DFT-PBEsol run on YAl₂BO₆ (R32, no. 155) finished: volume = 9 Å³/atom
MACE-MPA-0 (machine-learned potential) run on RbLaPb₂O₆ (P4/mmm, no. 123) finished: bulk elastic modulus = 108 GPa
PET-OMAD-S (machine-learned potential) run on RhCu₃ (Cmmm, no. 65), -0.75% equibiaxial strain in (001) finished: volume = 12 Å³/atom
DFT-PBE run on ordered Hf₀.₂₅Zr₀.₇₅O₂ (C222, no. 21) finished: cell parameter a = 5.697 Å, lattice constant b = 10.73 Å, c-axis length = 5.697 Å, crystallographic density Dx = 5.532 g/cc, mean nearest-neighbour distance = 2.079 Å, minimum first-shell distance around Hf = 2.075 Å
DFT (LDA) run on Rb₂PbGeO₄ (C2, no. 5) finished: calculated minimum direct band gap = 2.598 eV
PBE+D3(BJ) run on ordered HfS₁.₅Se₀.₅ (P-3m1, no. 164) finished: ΔEf = -1.6 eV/atom
vdW-DF run on CaF₂ (P4₂/mnm, no. 136) finished: volume = 17 Å³/atom [experimental value: CaF2 (Fm-3m): volume = 13.58 Å³/atom (diffraction)]
hybrid DFT (HSE06) run on AlCl3 (C2/m), -2% biaxial strain in the (001) plane finished: calculated minimum direct band gap = 6.648 eV
HSE06@PBE run on Bi₂WO₆ (Cmce, no. 64), uniaxially strained by +2% along [001] finished: calculated bandgap = 1.8 eV
DFT-PBE run on otavite (CdCO₃) finished: volume = 12 Å³/atom [experimental value: volume = 11.39 Å³/atom (diffraction)]
PET-OMAD-S (machine-learned potential) run on WNb₂ (P-3m1, no. 164), +0.5% equibiaxial strain in (0001) finished: elastic strain energy = 0.481 meV per atom, average of the two in-plane principal stresses (tension taken as positive) = 0.928 GPa
DFT-PBE run on L12 La₃In (Pm-3m, no. 221), -1% equibiaxial strain in (110) finished: lowest optical phonon frequency at Γ (imaginary shown as negative) = 39.67 cm-1
PBE+D3(BJ) run on GeInSbSe₄ (R3m, no. 160) finished: D(E) averaged from about 0.2 eV below to about 0.2 eV above EF = 0.363 states/eV per atom
PBE+D3 run on K4Cl3Br (R-3m), +3% biaxial strain in the (0001) plane, other dimensions held finished: hole effective mass (harmonic mean over directions) = 2.617 m0, elastic strain energy = 6.156 meV per atom, average of the two in-plane principal stresses (tension taken as positive) = 0.914 GPa
DFT (r2SCAN) run on CoCuTe₄ (P2₁/c, no. 14) (remark: doubtful: it includes the strain energy of another functional's geometry) finished: ΔEf = -0.1 eV/atom
DFT-PBEsol run on MgGa₂GeN₄ (Pmm2, no. 25), +1% equibiaxial strain in (001) finished: elastic strain energy = 1.477 meV per atom, average of the two in-plane principal stresses (tension taken as positive) = 2.092 GPa
GW (G0W0@PBEsol) run on GeSb2S4 (R3m), at 6 GPa (remark: doubtful: the step to a band edge, which was taken from another method's bands, may not hold here) finished: calculated minimum direct band gap = 0.260 eV
PET-OMat-S (machine-learned potential) run on TaNi3 (Pmmn), -3.6% uniaxial strain along [010] finished: volume = 12 Å³/atom [experimental value: unstrained TaNi3 (Pmmn): volume = 12.22 Å³/atom (diffraction)]
DFT (LDA) run on AuBiSe2 (P3m1) finished: D(E) averaged from about 0.2 eV below to about 0.2 eV above EF = 0.262 states/eV per atom, average Fermi velocity = 4.199 10⁵ m/s
DFT-PBEsol run on Co₃PdB₂ (Fmm2, no. 42), uniaxially strained by +3% along [001] finished: D(E) averaged from about 0.2 eV below to about 0.2 eV above EF = 1.196 states/eV per atom, spin polarization P close to the Fermi level = -54.92 %, maximum local spin moment = 0.977 Bohr magnetons, elastic strain energy = 5.700 meV per atom, uniaxial stress (+ tensile, − compressive) = 6.211 GPa
PET-MAD-S 1.6 (machine-learned potential) run on Cs2SnGeCl6 (P4/mmm), at 8 GPa finished: volume = 26 Å³/atom
DFT-PBEsol run on LaVN₂ (P4/mmm, no. 123) (remark: not the ground state) finished: total magnetic moment per atom = 0.4 μB per atom
AM05 run on Ba (I4/mmm, no. 139) finished: D(E) averaged from about 0.4 eV below to about 0.4 eV above EF = 1.414 states/eV per atom
DFT-PBE run on ordered Mg₀.₅Zn₀.₅In₂O₄ (F-43m, no. 216) finished: isotropic Poisson ratio (VRH) = 0.308, speed of sound (longitudinal, polycrystalline) = 5.891 km/s, transverse elastic wave velocity in the polycrystal = 3.100 km/s, ΘD (elastic) = 436.1 K